DFT results

Compound & Space group & Case & Method & Remark & Result & lab value \\
\hline
HZO & P-4m2 & - & PET-OMAD-S (machine-learned potential) & - & lowest zone-center optical phonon frequency (negative if imaginary) 98.84 cm⁻¹ & - \\
TaNi$_{3}$ & Fm-3m & - & DFT (PBE) & - & electronic DOS in a window of about ±0.2 eV centered on the Fermi energy 1.109 states/eV per atom; mean magnitude of the group velocity on the Fermi surface 2.602 10⁵ m/s & - \\
Mn2Sb & P4/nmm & - & PET-OMat-S (machine-learned potential) & not the ground state & volume per atom 16.8 Å³ per atom & volume = 18.17 Å³/atom (diffraction) \\
Mn$_{2}$RuPtAs$_{2}$ & Pmn2$_{1}$ & with the lattice vectors of Mn$_{2}$RuPtP$_{2}$ & DFT (r2SCAN) & - & net spin moment 1.07 μB/atom & - \\
Ba4Zr3SnO12 & P4/mmm & - & DFT (PBE) & - & average electron effective mass 0.58 m₀ & - \\
HgZn$_{3}$Se$_{2}$Te$_{2}$ & P3m1 & (0001) plane strained biaxially by +3%, remaining dimensions unchanged & DFT (PBE) & - & theoretical E$_{gap}$ 0.00 eV & - \\
CuS & P63mc & - & r2SCAN+D3(BJ) & - & ΔH$_{f}$ -0.29 eV/atom & CuS (covellite, P63/mmc): formation enthalpy = -53.1 kJ/mol (298.15 K) \\
Fe2Ni & I4/mmm & started as Fmmm & DFT (PBE) & doubtful & spin polarisation near the Fermi level -52.43 % & - \\
MgFeClBr$_{3}$ & - & two-dimensional crystal & HSEsol & - & net spin moment 0.67 μB/atom & - \\
TiIn & P4/mmm & uniaxial [100] strain of +1.5% & DFT (PBE) & - & electronic DOS in a window of about ±0.2 eV centered on the Fermi energy 0.837 states/eV per atom; mean magnitude of the group velocity on the Fermi surface 3.577 10⁵ m/s; energy difference ΔE with respect to the unstrained lattice 1.745 meV per atom; longitudinal stress in uniaxial tension (+) or compression (−) 1.982 GPa & - \\
Sc$_{8}$Se$_{3}$Te & P3m1 & - & PET-OMAD-S (machine-learned potential) & doubtful: it includes the strain energy of another functional's geometry & ΔH$_{f}$ -0.95 eV/atom & - \\
TiHfNbN$_{3}$ & P3m1 & with the lattice vectors of TiTaNbN$_{3}$ & DFT (r2SCAN) & - & electronic DOS in a window of about ±0.2 eV centered on the Fermi energy 0.363 states/eV per atom & - \\